Crystal & Symmetry & Case & Theory & Remark & Result & expt. \\
\hline
ZrAg4 & Immm & (001) surface, t_film = 14.5 Å & HISS & doubtful: it includes the strain energy of another functional's geometry & surface energy γ 0.8 J/m² & - \\
E-phase TiNiSi & - & - & DFT-LDA & - & D(E) averaged from about 0.4 eV below to about 0.4 eV above E_F 0.555 states/eV per atom & - \\
anticotunnite Li2O & - & palladium incorporated on the lithium sublattice (Pd_{Li}) (3-fold site), 12.5% Pd substitution & MGGAC & - & computed max. energy gap near E_F 0.826 eV; computed occupied-unoccupied gap 0.826 eV & undoped Li2O (Fm-3m): band gap = 8.0 eV \\
NbV5C4 & P4/m & - & DFT (PBEsol) & doubtful & G_Hill 163.2 GPa; Poisson's ratio (Voigt–Reuss–Hill average) 0.267; longitudinal wave speed c_L in a polycrystal 8.660 km s⁻¹; speed of sound (shear waves, polycrystal) 4.880 km s⁻¹; Debye temperature derived from elastic moduli 760.8 K & - \\
Hf3Zr9O4 & R32 & S substituting for O (next to 3 Hf and 3 Zr), 1 in 8 & r2SCAN meta-GGA & doubtful & substitutional energy 3.0 eV & - \\
TaMoReSe6 & - & isolated sheet & DFT (PBEsol) & - & ionisation energy 5.1 eV & - \\
BaMg3 & Fm-3m & - & r²SCAN+SOC & - & D(E) averaged from about 0.2 eV below to about 0.2 eV above E_F 0.739 states/eV per atom & - \\
CaPdCd & Pnma & - & r2SCAN meta-GGA & - & D(E) averaged from about 0.4 eV below to about 0.4 eV above E_F 0.402 states/eV per atom & - \\
CsCu2Cl2I & P21/m & neutral Cl interstitial, 24-atom cell, from the pure elements & MACE-MPA-0+D3(BJ) (machine-learned potential) & - & E_f -0.3 eV & - \\
La2Pd2In & P4/mbm & (100) surface, t_film = 7.8 Å & MVS & doubtful & D(E) averaged from about 0.2 eV below to about 0.2 eV above E_F 0.683 states/eV per atom & - \\
WReSSe3 & Pmn21 & - & r²SCAN+D3(BJ) & - & D(E) averaged from about 0.4 eV below to about 0.4 eV above E_F 0.448 states/eV per atom & - \\
Y3Sc3In2N8 & R-3m & oxygen incorporated on the nitrogen sublattice (O_{N}) (site 3 of 4), 1 of 24 replaced & DFT-LDA & doubtful: it includes the strain energy of another functional's geometry & substitutional energy -3.0 eV & - \\